First-principles data

When CuAlSe2 (I-42d) is measured, the static permittivity is 8.28 (in the basal plane, polarised infrared reflectivity). r2SCAN and r2SCAN+rVV10 gives CuAu-ordered CuAlSe2 (space group P-4m2) a static k value of 8.6.

DFT-r2SCAN gives Cs3(BH4)(B12H12) (space group P23) a highest frozen-ion linear electro-optic coefficient of 0.02 pm/V and a refr. index of 1.541.